{"formula": "platinum", "xc": "vdW-DF-cx", "elastic constant C44 [GPa]": 78.52, "Poisson's ratio (Hill average)": 0.405, "longitudinal speed of sound in a polycrystal [km/s]": 4.069, "transverse speed of sound in a polycrystal [km/s]": 1.625, "elastic Debye temperature [K]": 221.2, "measured": "C44 76.5 GPa (single crystal, 300 K), Poisson's ratio 0.39 (298 K), longitudinal speed of sound 3.988 km/s (polycrystal, 293 K), transverse speed of sound 1.713 km/s (298 K, quasi-isotropic), Debye temperature 225 K (average value)"}
{"formula": "Ti3Ta3Al2C4", "sg": "P3m1", "xc": "SevenNet-l3i5 (machine-learned potential)", "elastic constant C44 [GPa]": 79.47, "Poisson's ratio (Hill average)": 0.296, "longitudinal speed of sound in a polycrystal [km/s]": 6.009, "transverse speed of sound in a polycrystal [km/s]": 3.235, "elastic Debye temperature [K]": 455.6}
{"formula": "ZrHfSr2O6", "sg": "P4mm", "xc": "SevenNet-0 (machine-learned potential)", "elastic constant C44 [GPa]": 42.58, "Poisson's ratio (Hill average)": 0.303, "longitudinal speed of sound in a polycrystal [km/s]": 6.194, "transverse speed of sound in a polycrystal [km/s]": 3.293, "elastic Debye temperature [K]": 448.6}
{"formula": "Cu3Ni3Co2", "sg": "P4mm", "xc": "EAM (force field)", "elastic constant C44 [GPa]": 95.36, "Poisson's ratio (Hill average)": 0.306, "longitudinal speed of sound in a polycrystal [km/s]": 5.161, "transverse speed of sound in a polycrystal [km/s]": 2.727, "elastic Debye temperature [K]": 404.2}